First-principles data

We ran DFT-PBEsol on B20 RuSi (at a pressure of 6 GPa) and found that its theoretical smallest direct gap is 0.318 eV. Experiment gives RuSi (P213) at ambient pressure a band gap of 0.31 eV (activated resistivity).
When W2Mo2GeSi7 (space group P4mm) (-1.2% biaxial strain in the (001) plane) is calculated with DFT-PBEsol, the theoretical electronic band gap is 0.00 eV.
We ran B3LYP on SnSi4C5 (space group P3m1) (+1.5% biaxial strain in the (11-20) plane) and found that its theoretical electronic band gap is 2.01 eV.
We ran PBE+D3(BJ) on O2 Sn1 Zn1 (space group P4mm) (at a pressure of 1.5 GPa) and found that its mean atomic volume is 16.2 Å3/atom.
We ran DFT-r2SCAN on Ga6 La1 (space group Pm-3m) and found that its ΔHf is 0.18 eV per atom.
We ran DFT-PBEsol on Cu1 Ga1 O2 (space group Cmc21) (at a pressure of 7.5 GPa) and found that its mean atomic volume is 10.8 Å3/atom. As measured, Cu1 Ga1 O2 (R-3m) at ambient pressure has a volume of 11.32 Å³/atom (diffraction).
We ran rev-vdW-DF2 on delta-ZrH2 and found that its mean density of states in a window of roughly ±0.2 eV centred on EF is 0.462 states/eV per atom and its Fermi velocity averaged over the Fermi surface is 2.595 10⁵ m/s.
When alpha-B (space group R-3m) (ε_[1-100] = +1.5%, uniaxial) is calculated with DFT-r2SCAN, the mean atomic volume is 7.3 Å3/atom. In the lab, unstrained B (R-3m) shows a volume of 7.32 Å³/atom (diffraction).